Computed values

crystal	space group	system	functional	result	experiment
strontium scandate (SrSc2O4)	No. 40	-	r²SCAN	softest optical mode frequency at q = 0 (negative if unstable) -54.02 cm⁻¹; average electronic part of the relative permittivity 3.265; direction-averaged n(0) 1.807	-
Cu1 Zn2 Zr3	No. 99	-	r²SCAN	density of electronic states g(E) within roughly 0.2 eV on either side of the Fermi level 0.617 states/eV per atom; Drude ħω_p (rms average over x, y and z) 3.158 eV; in-plane Drude plasma frequency 3.256 eV; bare c-axis plasma frequency ωp,c 2.951 eV; ρ0λ averaged over transport directions 22.07 10⁻¹⁶ Ω m²; ρ0λ within the basal plane 19.88 10⁻¹⁶ Ω m²	-
Ca2 Sn1 Te3	No. 71	+1% [010] uniaxial strain	PBEsol	mean atomic volume 32 Å^3/atom	-
Ba1 Fe1 O6 S1	No. 149	-	r2SCAN+rVV10	heat of formation -1.8 eV/atom	-
Na4BaAs2	R-3m	-	PET-OMat-S+D3(BJ) (machine-learned potential)	K0 29 GPa	-
Ga2 In1 Pd3 Rh3 Zn3	No. 35	-	WC	density of electronic states g(E) within roughly 0.4 eV on either side of the Fermi level 0.356 states/eV per atom	-
8H-zinc monosulfide	No. 186	at 3 GPa	LDA	mean atomic volume 18 Å^3/atom	ZnS (8-layer polytype, P63mc) at ambient pressure: volume 19.71 Å³/atom (diffraction)
C1 Co1 Y2 Zn1	No. 123	-	PBEsol	C33 328.0 GPa; C44 47.01 GPa; Drude ħω_p (rms average over x, y and z) 4.152 eV; in-plane Drude plasma frequency 3.474 eV; bare c-axis plasma frequency ωp,c 5.251 eV; ρ0λ averaged over transport directions 12.35 10⁻¹⁶ Ω m²	-
Fe1 Ta3	No. 123	-	PBEsol	mean atomic volume 16 Å^3/atom	-
Na1 Se2 Tl1	No. 187	-	r²SCAN	a 4.701 Å; c 6.113 Å; calculated density 5.469 g/cm^3; mean NN distance 2.794 Å	-
Ba3 O9 Sc4	No. 148	+1.5% biaxial strain parallel to (11-20)	r²SCAN	mean atomic volume 15 Å^3/atom	-
Cu4 K1 Nb2 S8 Tl1	No. 6	-	HSE06	heat of formation -0.9 eV/atom	-